compound  space group  system  functional  remark  result  measured
NiSrSi$_{2}$  R3m, rhombohedral  (11-20)-oriented surface, 3.9 Å film  hybrid DFT (HSE06)  doubtful  electron affinity 3.3 eV  -
Sc3N2  R-3m  C substituting for N, 1 in 14  DFT (r2SCAN)  -  a 3.224 Å; c-axis length 24.12 Å; mean dopant-site bond length (CN = 6) 2.258 Å; relative change in volume per atom 0.923 %  -
Ru2TaVO8  Imm2  -  DFT (r2SCAN)  -  transverse acoustic velocity v$_{T}$ in polycrystalline form 3.723 km s⁻¹; θ$_{D}$^el 566.5 K  -
ordered Cs$_{0.2}$Rb$_{0.8}$Br  I4/mmm, tetragonal  -  r²SCAN+SOC  doubtful: it includes the strain energy of another functional's geometry  formation energy from the elements -2.1 eV atom⁻¹  -
wolframite-type MoMgO$_{4}$  P2/c, monoclinic  -  HISS  -  calculated energy band gap 4.8 eV  MoMgO4 (C2/m): band gap = 4.97 eV (single crystal, optical absorption edge)
Ag$_{2}$AuMg$_{3}$  -  (101) thin film, about 9 Å thick ({310} on the underlying cubic axes)  hybrid DFT (HSE06)  -  electron work function 3.6 eV  -
V$_{5}$Sb$_{4}$  I4/m, tetragonal  -  optPBE-vdW  -  electronic DOS in a window of about ±0.2 eV centered on the Fermi energy 0.726 states/eV per atom  -
In2Te3  R-3c  (10-11) surface, 6.1 Å film  DFT (PBEsol)  -  electron affinity 4.6 eV  -
YSiO  R-3m  (11-20) surface, 3.8 Å film  HISS  -  electron affinity 3.0 eV  -
MnSrBaO$_{4}$  I4mm, tetragonal  substitutional In impurity at the Mn site ($\mathrm{In_{Mn}}$), 1 in 4  r²SCAN+rVV10  -  cell spin magnetic moment 2.069 Bohr magnetons; maximum spin magnetic moment on a single atom 2.560 Bohr magnetons  -
MgVGe  P4/nmm  -  DFT (PBEsol)  -  cell volume per atom 16 Å^3/atom  -
Zn$_{5}$Hg$_{3}$S$_{4}$Te$_{4}$  Pm, monoclinic  substitutional Cl impurity at the Te site ($\mathrm{Cl_{Te}}$) (site 4 of 4), 1 in 8  hybrid DFT (HSE06)  -  calculated maximum gap around the Fermi energy 0.400 eV; calculated HOMO-LUMO gap 0.000 eV  -
Fe4Pt4Ni5  P-1  neutral Fe vacancy, 26-atom cell  hybrid DFT (HSE06)  -  electronic DOS in a window of about ±0.4 eV centered on the Fermi energy 0.316 states/eV per atom; DOS spin polarization near E$_{F}$ -33.13 %; cell spin magnetic moment 34.34 Bohr magnetons; maximum spin magnetic moment on a single atom 3.604 Bohr magnetons  -
Y$_{2}$CN$_{2}$O$_{2}$  P6$_{3}$/mmc, hexagonal  substitutional Al impurity at the C site ($\mathrm{Al_{C}}$), 1 in 6  r²SCAN+rVV10  -  energy of substitution 3.8 eV  -
antipolar orthorhombic ZrO$_{2}$  -  (010)-oriented surface, 15.1 Å film  hybrid DFT (HSE06)  -  electron affinity 3.0 eV  ZrO2 (phase not stated): electron affinity = 2.07 eV
La$_{2}$SbTe$_{3}$  P4/nmm, tetragonal  (100)-oriented surface, 4.4 Å film  DFT (r2SCAN)  -  mean distance to the closest neighbouring atom 3.109 Å; distance between the top and bottom atomic planes of the slab 3.802 Å; minimum atomic pair distance r$_{min}$ 2.922 Å  -